Computed values

Within HSE, Ge3Si2C (P3m1) is found to have a density of states within about 0.2 eV of the Fermi energy of 0.059 states/eV per atom. Within vdW-DF3-opt1, S (P3_221) is found to have a calculated energy band gap of 1.59 eV. Experimentally, S (Fddd) has a band gap of 2.65 eV (298 K). Within LAK, a Bi_Ti center in D019 Ti3In (1 out of 18) (remark: doubtful: it includes the strain energy of another functional's geometry) is found to have an energy of substitution of 1.23 eV. Within DD-r2SCANH, ZrTiGe2O8 (Cm) is found to have a calculated largest eigenvalue gap in the neighborhood of the Fermi level of 5.600 eV and a calculated energy separation between the highest filled and lowest empty states of 5.600 eV. The (010) surface of Ag3Cd2BiO6 (C2/m) (10.1 Å film) was studied in MACE-MPA-0 (machine-learned potential), where its specific surface energy equals 0.49 J m-2. Within r2SCAN+SOC, Sc4Ag2ZnAl (R-3m) is found to have a density of states within about 0.4 eV of the Fermi energy of 0.791 states/eV per atom. Within optB88-vdW, a neutral Pd_Si center in PtPdSi (P4/nmm) (24-atom supercell, referenced to the pure elements) (remark: doubtful: it includes the strain energy of another functional's geometry) is found to have a defect formation enthalpy ΔHf of 2.24 eV. Pb2SeTe (P4/nmm) was studied in HSE, where its volume per atom equals 32.1 Å³ per atom. SnGe3S2TeSe (Cm) was studied in GGA-PBEsol, where its mean interatomic distance between selenium and its 3 nearest neighbouring atoms equals 2.665 angstrom and its mean interatomic distance between tellurium and its 3 nearest neighbouring atoms equals 2.807 angstrom. BSi2P (I-42d) was studied in HSE, where its calculated energy band gap equals 0.96 eV. Ca2PtAu (P21/m) was studied in SevenNet-l3i5 (machine-learned potential), where its volume per atom equals 24.4 Å³ per atom. FePd4CoPt3 (Cm) was studied in HSE (remark: doubtful: it includes the strain energy of another functional's geometry), where its formation energy from the elements equals -0.29 eV atom⁻¹. A two-dimensional crystal of Sn3S4Se2 (C2/m) (1 layer thick) was studied in HSE06@PBE, where its calculated energy band gap equals 1.75 eV. Within GGA-PBEsol, Mn2CoCuZn4 (Pmmm) is found to have a unit-cell parameter a of 2.650 angstrom, a cell parameter along the b axis of 3.525 angstrom, a c of 5.295 angstrom, a mass density of 8.290 g/cm^3, a nearest-neighbor distance averaged over all atoms of 2.559 angstrom and a mean interatomic distance between cobalt and its 12 nearest neighbouring atoms of 2.580 angstrom. Bi substituting for Ca in CaZnO2 (Pnma) (1 in 8) was studied in r2SCAN+rVV10, where its energy of substitution equals 6.65 eV. A (100) slab of YbNi2Si2 (I4/mmm) (d_slab = 5.8 Å) was studied in r²SCAN, where its work function φ equals 4.04 eV. CoNiSi4 (Pmmn) was studied in GGA-PBEsol, where its volume per atom equals 12.6 Å³ per atom. Within PET-OMat-S (machine-learned potential), Bi2MoO6 (Aea2) is found to have a volume per atom of 14.6 Å³ per atom. Measurements on Bi2MoO6 (Pca21) find a volume of 13.59 Å³/atom (diffraction). Within r²SCAN, Mo2IrCo (P4/mmm) is found to have a unit-cell parameter a of 2.700 angstrom, a c of 7.550 angstrom, a mass density of 13.37 g/cm^3, a nearest-neighbor distance averaged over all atoms of 2.638 angstrom and a shortest interatomic distance of 2.617 angstrom. Within SevenNet-l3i5 (machine-learned potential), a neutral Pd_In center in SrPd4In (F-43m) (24-atom supercell, referenced to the pure elements) is found to have a defect formation enthalpy ΔHf of 1.24 eV. A neutral H interstitial in Pb2AsI (R3m) (28-atom cell) was studied in r2SCAN+SOC, where its density of states within about 0.4 eV of the Fermi energy equals 0.183 states/eV per atom. Within TASK, Na substituting for Ta in TaGe2 (P6222) (11.1% Na) is found to have a density of states within about 0.4 eV of the Fermi energy of 0.277 states/eV per atom. Within LDA, a (111) film of Mg3Ga (about 12 Å thick) is found to have a work function φ of 3.94 eV. The (100) surface of V5Ir (Cmmm) (8.5 Å film) was studied in PET-MAD-S 1.6 (machine-learned potential), where its specific surface energy equals 2.83 J m-2.